Calculated properties

[DFT-PBE] InGa2Al3N6 in Cm: V/N = 11.9 Å³/atom
[MACE-MPA-0+D3(BJ) (machine-learned potential)] Ga2AsP in Cm: V/N = 21.6 Å³/atom
[PET-OMAD-S+D3(BJ) (machine-learned potential)] Ge4S7Se in P3m1: V/N = 18.5 Å³/atom
[MACE-MPA-0 (machine-learned potential)] rutile HfO2 in P42/mnm: V/N = 12.7 Å³/atom [experiment: HfO2 (P21/c): volume = 11.53 Å³/atom (diffraction)]
[rev-vdW-DF2] WMoSeS3 in P3m1: V/N = 18.5 Å³/atom
[MACE-MPA-0 (machine-learned potential)] TaP4 in C2/c: V/N = 17.1 Å³/atom
[EAM (force field)] Cu2Al3 in P-3m1: V/N = 16.0 Å³/atom
[PET-OMAD-S (machine-learned potential)] TlVC2 in R3m: V/N = 14.2 Å³/atom
[SevenNet-0 (machine-learned potential)] CoNiSi4 in R-3m: V/N = 13.1 Å³/atom
[DFT-PBE] FeCu in P4/mmm: V/N = 12.1 Å³/atom
[PET-OMat-S (machine-learned potential)] Ti3Se4 in P63/m: V/N = 21.8 Å³/atom
[MACE-MPA-0 (machine-learned potential)] Ba2PbAs2 in Cmc21: V/N = 35.1 Å³/atom
[MACE-MPA-0+D3(BJ) (machine-learned potential)] Al4GeO8 in C2/m: V/N = 10.0 Å³/atom
[revPBE+D3(BJ)] GaH3 in Fd-3m: V/N = 12.6 Å³/atom
[DFT-r2SCAN] Al6P2SbAs3 in Cm: V/N = 23.0 Å³/atom
[DFT-PBEsol] perovskite BaHfS3: V/N = 23.8 Å³/atom